DFT results

[PBEsol] alpha-aluminium oxyhydroxide: unit-cell edge length a = 9.420 Å, unit-cell edge length b = 2.847 Å, length of lattice vector c = 4.368 Å [expt.: a = 9.425 Å (Pbnm b is Pnma a, on the paper's own axes)]
[HSE06] Cs2Hg6S7 [P4_2nm]: unit-cell edge length a = 14.198 Å, length of lattice vector c = 4.216 Å [expt.: a = 14.063, c = 4.189 Å (215 K, diffraction)]
[PBE] D022 titanium trialuminide: unit-cell edge length a = 3.846 Å, length of lattice vector c = 8.620 Å [expt.: a = 3.85, c = 8.6 Å (TiAl3 type (DO22))]
[AM05] SbSBr [Pnma] (remark: it relaxed far from the starting structure): unit-cell edge length a = 8.271 Å, unit-cell edge length b = 3.920 Å, length of lattice vector c = 11.027 Å [expt.: a = 8.178, b = 3.934, c = 9.7 Å (diffraction, on the paper's own axes)]